Calculated properties

* O₂Si (I-42d, #122): DFT-r2SCAN volume 11.1 Å³ per atom [measured: O2Si (P3221): volume = 12.56 Å³/atom (diffraction)]
* Bi2Nb3S6 (P63/mcm): HSE06 with spin-orbit coupling narrowing of HSE06's band gap by spin-orbit coupling 0.00 eV
* defect pyrochlore CsO₆TaTe (Imma, #74): DFT-r2SCAN formation energy -2.19 eV per atom
* C₃MoTaTi (Cmcm, #63): DFT-r2SCAN bulk modulus 323 GPa